First-principles data

- Er₂Co₂Sn(0 0 1) slab in Immm: r²SCAN (remark: on (001), next to Er) dissociative adsorption barrier of gas-phase H₂ (r2SCAN) 0.077 eV, r2SCAN E_act for H₂_ads dissociation 0.15 eV, energy of the H₂ dissociation transition state with the r2SCAN functional 0.08 eV
- Bi₂In₄Se₉(1 0 1) slab in P2₁/m: r²SCAN+rVV10 γ_surf 0.33 J m-2
- GeSi₂O₆(1 1 1̄) slab in C2/c: r²SCAN IP 8.57 eV
- LuPt₂Cu₃(101̄1) slab in R3m: r²SCAN+rVV10 γ_surf 1.88 J m-2
- Y₂Co₃Si(0001) slab in R3̄m: r²SCAN E_vac − EF 2.41 eV
- rhombohedral Al4C3 in R-3m: TASK calculated bandgap energy 2.03 eV [measured: band gap 2.0 eV (approximate value)]
- YWN2 in Pnma, neutral W vacancy, W-rich: r²SCAN formation energy 2.27 eV
- tetragonal spinel LiZnNbO₄(1 0 0) slab: r²SCAN (remark: may be polar) γ_surf 1.30 J m-2
- MnGaSn(0 0 1) slab in I4/mmm: r²SCAN (remark: on (001), next to Ga and Sn) dissociative adsorption barrier of gas-phase H₂ (r2SCAN) 0.874 eV, E_ads(dissociated H₂, adjacent fragments, r2SCAN) 0.18 eV, energy of the H₂ dissociation transition state with the r2SCAN functional 0.87 eV
- CaCu3Ir4O12 in Im-3, compare: mixture: GGA-PBEsol GGA-PBEsol bandgap Eg 0.00 eV
- Ni₃Pt₄Al(1 1 4) slab in I4/mmm, no spin: r²SCAN E_vac − EF 5.28 eV
- MnCo₂Sn₃ in Cmmm: r²SCAN density 8.19 g/cc, energy relative to the most stable decomposition products 83 meV/atom, cohesive energy of the solid 3.75 eV atom⁻¹, DOS at EF 0.32 per eV per atom
- tetragonal spinel CuCr₂O₄: HSE06 calculated bandgap energy 2.17 eV
- Be₃₂OSe₃₁ in P4̄3m: r²SCAN ΔHf -0.97 eV atom⁻¹
- monoclinic Rb₂KYF₆: HSE06 average volume per atom 20.2 Å3/atom
- SrNb₈O₁₄ in Pbam, N interstitial (Nᵢ): GGA-PBEsol (remark: may include the filling of a band) N binding energy (one added atom) 0.12 eV
- Zr₃Ir₂In₃ in P6̄2m: r²SCAN calculated bandgap energy 0.00 eV
- Ag₂CuPTe₄ in I4̄: HSEsol average volume per atom 27.8 Å3/atom
- Ti₄CN₃(011̄8) slab in R3̄m: RPBE RPBE-calculated adsorption energy E_ads for CO -0.507 eV
- Be₈Cd₈Sn₁₆SbP₃₁ in P1: r²SCANh ΔHf -0.21 eV atom⁻¹
- LiCrTiO₄ in Imma: r²SCAN shear modulus 77 GPa, E 196 GPa
- Sr₂Rh₃Sn(101̄1) slab in R3̄m: r²SCAN E_vac − EF 2.42 eV
- SrSnF₆ in Fm3̄m: r²SCAN0 calculated minimum direct band gap 9.63 eV, density 3.22 g/cc, energy relative to the most stable decomposition products 8 meV/atom
- HgGeSe(1 0 1̄) slab in P2₁/m: r²SCAN+rVV10 γ_surf 0.38 J m-2
- Co₇SnB₁₆O₃₂ in C2: r²SCAN+U, without spin-orbit coupling, over all directions me* 46.48 m_e
- Ba₈FeNb₇O₂₈ in Cm: HSE06 calculated bandgap energy 2.92 eV
- Y₂Zr₂N₃ in C2/m: r²SCAN lowest Drude plasma frequency in any crystal direction 2.40 eV, largest plasma energy ħω_p along any direction 3.07 eV, plasma frequency along the a axis 2.58 eV, ωp,b 3.07 eV, plasma energy along the c direction 2.46 eV, root mean square Fermi velocity 3.65 10⁵ m/s
- Pb₇Sn₈NbTe₁₆ in Cm: r²SCAN+rVV10 average volume per atom 32.5 Å3/atom
- TaMnGe(213̄1) slab in P6̄2m: r²SCAN γ_surf 2.13 J m-2
- Cu₂CdSnTe₃Se in Cm: r²SCAN calculated minimum direct band gap 0.13 eV
- Mn₃Fe₂Ge₃(101̄2) slab in P6₃/mcm: r²SCAN γ_surf 1.31 J m-2
- antiperovskite Ca₃SbN: r²SCAN average volume per atom 22.8 Å3/atom [measured: volume 22.87 Å³/atom (diffraction)]